Computed values

TaNb₂WS₈ (space group Imm2, #44), neutral S vacancy (V(S)) (site 1 of 4), 24-atom cell, from the pure elements / rVV10 / defect formation energy: 3.38 eV
IrPt₃Ge₄ (space group Pm, #6), neutral Pt vacancy (V(Pt)) (site 1 of 3), 32-atom cell / DFT (PBEsol) / density of electronic states g(E) within roughly 0.4 eV on either side of the Fermi level: 0.276 states/eV per atom
Cs₂Mg₂KTlTe₄ (space group Cm, #8) / DFT (PBEsol) (remark: doubtful: the cell and its end members may not have kept one structure) / energy of mixing ΔE_mix (reference states: CsMgTlTe₂ and CsMgKTe₂, both in space group C2/m): 4.444 meV/atom
Ge3Sb2Se2Te4 (space group Cm), neutral Te vacancy (site 2 of 4), 33-atom cell / r2SCAN meta-GGA / calculated gap between the highest occupied and lowest unoccupied levels: 0.000 eV
(100) Ca₂CuO₂Cl₂ surface (space group I4/mmm, #139), 5.7 Å film / HSE06 hybrid DFT / calculated band gap: 0.00 eV [measured: bulk Ca2CuO2Cl2 (I4/mmm): band gap = 2.0 eV (single crystal, 77 K, scanning tunnelling spectroscopy)]
ZnWN2 (space group P63mc), Ta substituting for W, 1 in 8 / SG4 (remark: doubtful: it includes the strain energy of another functional's geometry) / substitutional energy: -0.93 eV
Nd₂Ni₂Al (space group Immm, #71) / HSE06 hybrid DFT / calculated band gap: 0.00 eV
Co₅Ni₄ (space group I4/mmm, #139), neutral Co vacancy (V(Co)) (next to 8 Co and 4 Ni), 27-atom cell / r2SCAN meta-GGA / density of electronic states g(E) within roughly 0.4 eV on either side of the Fermi level: 0.952 states/eV per atom / degree of spin polarisation around EF: -71.82 % / net magnetic moment of the simulation cell (spin only): 34.55 μ_B / largest on-site spin moment: 2.016 μ_B
In₄GaAsSb₄ (space group R3m, #160) / HISS / density of electronic states g(E) within roughly 0.4 eV on either side of the Fermi level: 0.035 states/eV per atom
CoSnF6 (space group R-3), Fe substituting for Co, 1 in 4 / HSE06 hybrid DFT (remark: doubtful) / calculated largest Eg near the Fermi energy: 2.126 eV
CsMo₃S₃ (space group P6₃/m, #176) / DFT (PBEsol) / enthalpy of formation: -0.89 eV per atom
(110) Y₈FeGa₂ surface (space group C2/m, #12), 14.3 Å film / SG4 / work function Φ: 3.07 eV
NaZnHgGaO₄ (space group I4̄, #82) / r2SCAN meta-GGA / cell volume per atom: 13.7 Å^3/atom
Ti₂ZnN MAX phase, Au replacing Ti (Au(Ti)), 25% Au / HISS / density of electronic states g(E) within roughly 0.4 eV on either side of the Fermi level: 0.222 states/eV per atom
Ta2WMo2S10 (space group Cm) / r2SCAN+D3(BJ) / average layer-to-layer distance: 6.043 Å
Sc2Ir3Sn2 (space group R3m), neutral Sn-on-Ir antisite (site 2 of 3), 28-atom cell, from the pure elements / DFT (PBEsol) / defect formation energy: 2.48 eV